First-principles data

[DFT (r2SCAN)] ordered In0.25Ga0.25Al0.5As0.5Sb0.5 [#6], +2.4% biaxial strain in the (001) plane: lattice parameter along the a axis = 7.554 Å, unit-cell parameter b = 4.360 Å, cell length c = 7.348 Å, mass per unit volume = 4.611 g cm⁻³, mean NN distance = 2.585 Å, shortest bond length from Al to its first coordination sphere = 2.491 Å
[DFT-PBEsol] ordered Sn0.25Ge0.5Si0.25O2 [#12], -0.5% biaxial strain in the (001) plane: hole eff. mass (directional harmonic avg.) = 1.361 m0, elastic strain energy = 0.664 meV per atom, half-trace of the in-plane stress tensor (compression negative) = -1.921 GPa
[PET-OMAD-S+D3(BJ) (machine-learned potential)] ε-indium(II) selenide [#187], -2% biaxial strain in the (0001) plane (remark: without LO-TO splitting): maximum zone-center phonon frequency (no LO-TO splitting) = 239 cm^-1; vs measured: unstrained InSe (P-6m2): highest zone-centre phonon 226 cm⁻¹ (Raman scattering)
[DFT (LDA)] NbScSi2 [#26], -0.5% biaxial strain in the (001) plane: density of electronic states g(E) within roughly 0.2 eV on either side of the Fermi level = 0.267 states/eV per atom